Calculated properties

Compound	Symmetry	Case	Theory	Remark	Result	experiment
tungsten telluride	Pnma	-	rVV10	-	unit cell dimension a 6.371 Å; unit-cell edge length b 3.569 Å; lattice constant c 14.28 Å; ρ<sub>calc</sub> 8.982 g/cc; mean nearest-neighbour distance 2.791 Å	WTe2 (Pmn21): density 9.43 g/cm³
TaSiC<sub>2</sub>	P3m1	biaxially strained by +0.5% in the (0001) plane	PET-OMAD-S (machine-learned potential)	-	average volume per atom 12 Å³/atom	-
B1 magnesia	-	-2.4% biaxial (001) strain at constant perpendicular cell length	DFT (r2SCAN)	-	directionally averaged hole effective mass (harmonic mean) 1.023 m0	-
ThCN	C2/m	biaxially strained by -2% in the (100) plane	DFT (PBEsol)	-	average volume per atom 16 Å³/atom	-
B3N2P	Imm2	-	PET-MAD-S 1.6 (machine-learned potential)	-	formation energy from the elements -0.6 eV atom⁻¹	-
Ga3AlN4	R-3m	-	rVV10	-	conduction-band effective mass 0.25 m0	-
Ga<sub>3</sub>AlPAs<sub>3</sub>	Cm	biaxially strained by +1.6% in the (010) plane	PBE0@PBE	-	theoretical energy gap 2.2 eV	-
Ag<sub>5</sub>NiSn<sub>2</sub>	Pmm2	uniaxial strain ∥ [100]: +2%	DFT-LDA	-	maximum first-shell Ni–neighbour separation r<sub>max</sub> 2.918 Å; mean lateral strain ε<sub>lat</sub> -0.742 %	-
Au<sub>3</sub>Cu	Pm-3m	uniaxial strain ∥ [001]: +2%	PET-OMAD-S (machine-learned potential)	-	frequency of the lowest Γ-point optical mode (negative values denote imaginary frequencies) 81.24 cm-1	-
InGaO<sub>3</sub>	R3	R3 site ordering, fraction of unlike pairs = 88%	DFT (PBE)	-	formation energy from the elements -1.6 eV atom⁻¹	-
PtSeTe	P3m1	-	rev-vdW-DF2	-	mean density of states in a window of roughly ±0.2 eV centred on E<sub>F</sub> 0.349 states/eV per atom	-
SnSiO<sub>4</sub>	P6<sub>3</sub>mc	-	MACE-MPA-0 (machine-learned potential)	-	average volume per atom 23 Å³/atom	-
Pt<sub>2</sub>Si<sub>3</sub>	P6<sub>3</sub>/mmc	uniaxial strain ∥ [1-100]: +2%	DFT (PBE)	-	unit cell dimension a 3.984 Å; lattice constant c 12.07 Å; ρ<sub>calc</sub> 9.664 g/cc; mean nearest-neighbour distance 2.478 Å; distance from platinum to the closest atom in its first coordination shell 2.434 Å; maximum first-shell Pt–neighbour separation r<sub>max</sub> 2.732 Å	Pt2Si3 (P63/mmc): a = 3.841, c = 11.924 Å (film, X-ray diffraction)
AgCuNiSn	Pmm2	uniaxial strain ∥ [001]: +3%	DFT (PBE)	-	average volume per atom 16 Å³/atom	-
K6MnO4	P63mc	spins alternating (0001) planes	hybrid DFT (HSE06)	-	net spin moment 0.0 μB/atom	-
RbN2	I4/mmm	-	DFT-LDA	-	mean density of states in a window of roughly ±0.2 eV centred on E<sub>F</sub> 0.567 states/eV per atom; mean magnitude of the group velocity on the Fermi surface 3.798 10⁵ m/s	-
CdZn<sub>3</sub>Te<sub>4</sub>	Cm	biaxially strained by -0.75% in the (001) plane	HSE06@PBE	-	theoretical direct band gap 1.900 eV	-
TlBiOSe	C2/m	-	DFT-LDA	doubtful: it includes the strain energy of another functional's geometry	formation energy from the elements -0.7 eV atom⁻¹	-
Hf<sub>4</sub>ZrN<sub>5</sub>	I4/m	-	PET-OMAD-S (machine-learned potential)	without LO-TO splitting	highest Γ-point phonon frequency 554 cm-1	-
SnSi5C3Ge3	P3m1	-	SevenNet-0 (machine-learned potential)	doubtful: it relaxed to a cell whose proportions differ from the given one's by over 8%	average volume per atom 16 Å³/atom	-
HfZrSe<sub>6</sub>	-	ultrathin sheet, biaxial strain ε<sub>∥</sub> = +3%	DFT (PBEsol)	doubtful	ionization potential (IP) 5.4 eV	-
ScAlBN3	P3m1	on the lattice of GaAlBN3	rSCAN	-	theoretical direct band gap 3.260 eV	-
Pb<sub>3</sub>HgVP<sub>4</sub>	P-43m	under an applied pressure of 8 GPa	PET-MAD-S 1.6 (machine-learned potential)	-	average volume per atom 24 Å³/atom	-
rocksalt silver(I) bromide	Fm-3m	-	DFT (r2SCAN)	-	theoretical energy gap 1.2 eV	band gap 2.5 eV (powder, UV-vis diffuse reflectance)
La<sub>2</sub>ScAlO<sub>6</sub>	P4/mmm	-	PET-OMAD-S (machine-learned potential)	-	average volume per atom 12 Å³/atom	-
Li<sub>4</sub>Nb<sub>3</sub>Mn<sub>3</sub>Te<sub>2</sub>O<sub>16</sub>	Cm	uniaxial strain ∥ [010]: +2.4%	PET-OMat-S (machine-learned potential)	not the ground state	average volume per atom 13 Å³/atom	-
YGa2	P6/mmm	+3% uniaxial strain along [0001], other dimensions held	MACE-MPA-0 (machine-learned potential)	-	strain energy E<sub>s</sub> 4.949 meV/atom; applied uniaxial stress (σ > 0 for tension) 2.541 GPa	-
LiLaVO4	P4/nmm	-	PBE+U	-	unit cell dimension a 3.826 Å; lattice constant c 12.05 Å	-
Ge<sub>3</sub>Si<sub>7</sub>	Cm	biaxially strained by -2% in the (100) plane	PBE0@PBE	-	theoretical direct band gap 2.019 eV	-
VRu<sub>2</sub>NbO<sub>8</sub>	Pm	-	PET-OMat-S (machine-learned potential)	-	frequency of the lowest Γ-point optical mode (negative values denote imaginary frequencies) -95.31 cm-1	-
Al<sub>2</sub>P<sub>3</sub>	C2/m	-	TPSS	-	mean density of states in a window of roughly ±0.2 eV centred on E<sub>F</sub> 0.142 states/eV per atom	-
AlBP<sub>2</sub>	P-4m2	-	DFT (PBEsol)	-	theoretical energy gap 0.5 eV	-